Computed values

Formula; Symmetry; System; experiment; Method; Remark; Result
Sc₅ZrN₆; C2/m; -; -; PBEsol; -; volume 11.2 Å³/atom
TiPd2; I4/mmm; -; -; PBEsol; -; "density of states within about 0.2 eV of the Fermi level 0.681 states/eV per atom; mean Fermi velocity 3.352 10⁵ m/s"
Hf₂ZrTiN₂; Amm2; Hf_Zr⁰, 24-atom cell, from the pure elements; -; r2SCAN+SOC; doubtful: it includes the strain energy of another functional's geometry; formation energy 0.03 eV
Nb₃Au₂; I4/mmm; Mo_Au, 1 in 10; -; r²SCAN; -; density of states within about 0.4 eV of the Fermi level 0.701 states/eV per atom
SrGe2O5; P-1; -; -; r²SCAN; -; "onset of strong absorption (10 per μm) 4.746 eV; reflectance at 589 nm 10.07 %; refractive index at 589 nm 1.929; extinction coefficient at 589 nm 0.000; refractive index at 193 nm 2.133; extinction coefficient at 193 nm 0.379"
Zr₃V₂C₅; C2/m; -; -; HSE06; -; density of states within about 0.4 eV of the Fermi level 0.281 states/eV per atom
ZrCuGa; Pnma; (010) surface, 4.1 Å film; -; HSE06; doubtful: it includes the strain energy of another functional's geometry; surface energy 1.69 J/m2
ZnAl₄As₄Se; R3m; -; -; MACE-MPA-0+D3(BJ) (machine-learned potential); -; volume 22.7 Å³/atom
ZrGa₂Al; I4̄m2; (100) slab, 7.7 Å film; -; PBEsol; -; density of states within about 0.2 eV of the Fermi level 0.561 states/eV per atom
Mg₂Cd₂SeTe₃; R3m; V_Te⁰ (site 3 of 3), 32-atom cell; -; N12; -; "calculated widest gap near the Fermi level 0.660 eV; calculated gap between filled and empty levels 0.660 eV"
HfZr₂Pd; P4/mmm; Ni_Pd, 1 in 8; -; HSE06; -; density of states within about 0.4 eV of the Fermi level 0.795 states/eV per atom
BaZn₂Si₂; I4/mmm; (100) slab, 8.9 Å film; -; LDA; doubtful: it includes the strain energy of another functional's geometry; surface energy 0.98 J/m2
Ti₄IrCu; -; slab model of the (110) surface, about 8 Å thick; -; vdW-DF; -; work function 3.58 eV
rutile-type PdF2; P42/mnm; -; volume 13.64 Å³/atom (diffraction); SevenNet-l3i5 (machine-learned potential); doubtful: it relaxed to a cell whose proportions differ from the given one's by over 8%; volume 14.2 Å³/atom
BaRuIrAs₂; I4̄m2; (100) slab, 6.1 Å film; -; PBEsol+DMFT; -; "largest lasting moment of a d shell in the paramagnet 0.238 μB; largest instantaneous moment of a d shell 1.508 μB; mass enhancement of the quasiparticles 1.126"
SrScP; P4/nmm; (100) slab, 4.2 Å film; -; HSE03; doubtful: it includes the strain energy of another functional's geometry; surface energy 0.72 J/m2
B1 CdS; -; Cr_Cd, 1 in 27; -; DD-RSH-CAM; -; "net spin moment of the cell 4 μB; largest spin moment on one atom 3.297 μB"
VMoC; P3m1; (11-20) surface, 5.9 Å film; -; r²SCAN; -; density of states within about 0.2 eV of the Fermi level 0.846 states/eV per atom
In3AlO6; P-6m2; (11-20) surface, 6.8 Å film; -; vdW-DF3-opt2; -; electron affinity 5.17 eV
Ga₂NAs; Pm; As_N⁰ (site 2 of 3), 24-atom cell; -; PBEsol; -; density of states within about 0.4 eV of the Fermi level 0.098 states/eV per atom
ThSe₂Cl₂; C2/m; two-dimensional (2D) nanosheet, 1 layer; -; r2SCAN+D3(BJ); -; ionization potential 6.23 eV
YCo₂Ge₂; P4/nmm; (100) slab, 6.0 Å film; -; MACE-MPA-0 (machine-learned potential); -; surface energy 1.46 J/m2
NbPo₂H; R3m; two-dimensional (2D) nanosheet, 3 layers; -; rVV10; -; cleavage energy 0.49 J/m2
Na₂IrF₆; P3̄1m; -; -; LDA; -; largest spin moment on one atom 0.677 μB